Computed values

compound & space group & method & rigidity modulus [GPa] & Young's modulus E [GPa] & experiment \\
\hline
WSi & P2₁3 & r²SCAN & 143 & 359 & - \\
Sn2As2Te5 & P-3m1 & r2SCAN+rVV10 & 27 & 66 & - \\
Dy5P4S & I4/m & r²SCAN & 68 & 165 & - \\
Ca₄LaTe₅ & I4/mmm & r2SCAN+rVV10 & 28 & 69 & - \\
CaB₄ & Pnma & r²SCAN & 139 & 321 & - \\
Zr₅Al₃C & P6₃/mcm & r²SCAN & 69 & 171 & - \\
Al₂Te₃ & Cc & r2SCAN+rVV10 & 19 & 47 & - \\
V₄CrOs & Cmmm & r²SCAN & 117 & 304 & - \\
Ag₂HgSiSe₃S & Cm & r2SCAN+rVV10 & 11 & 31 & - \\
BiTe₂ & C2/m & r2SCAN+rVV10 & 14 & 36 & - \\
stannite Cu₂HgSnS₄ & - & r²SCAN & 25 & 66 & - \\
FeAl₂S₄ & P3̄m1 & r2SCAN+rVV10 & 23 & 60 & - \\
orthorhombic Mo₂C & - & r²SCAN & 156 & 400 & shear modulus = 139 GPa (ultrasonic pulse-echo), Young's modulus = 351 GPa (ultrasonic pulse-echo) \\
Ir₃Au & R3̄m & r²SCAN & 123 & 325 & - \\
CaLa₂Sb₂ & P4/mbm & r2SCAN+rVV10 & 35 & 87 & - \\
chalcopyrite CuGaS₂ & I4̄2d & r2SCAN+rVV10 & 39 & 102 & - \\
BaAu₂S₂ & I4₁/amd & r2SCAN+rVV10 & 11 & 30 & - \\
CsNa₆Hg₄ & P6̄m2 & r²SCAN & 5 & 14 & - \\
NiAs-type PdTe & - & r²SCAN & 19 & 54 & - \\
MnSnF6 & R-3 & r2SCAN+U & 20 & 43 & - \\
CdGaON & Pmc2₁ & r²SCAN & 42 & 115 & - \\
TaMn₂Pd₉ & I4/mmm & r²SCAN & 66 & 175 & - \\
Ta₃Sn & Pm3̄n & r²SCAN & 38 & 106 & - \\
BaTeO₃ & P2₁/m & r2SCAN+rVV10 & 26 & 67 & - \\
Cu₃Ta₇O₁₉ & P6₃/m & r2SCAN+rVV10 & 48 & 133 & - \\
Cr3N2 & R-3c & r²SCAN & 116 & 288 & - \\
ZnInAsSe & R3m & r2SCAN+rVV10 & 28 & 72 & - \\
C15b CaMgNi₄ & - & r²SCAN & 56 & 144 & - \\
Sr₂IrZnGe₆ & P4mm & r²SCAN & 32 & 83 & - \\
InSbTe₃ & R3m & r2SCAN+rVV10 & 11 & 29 & - \\
Rb₂NiAuO₄ & Amm2 & r²SCAN & 15 & 39 & - \\
La₅Sn₂Bi₂ & Cmce & r²SCAN & 23 & 59 & - \\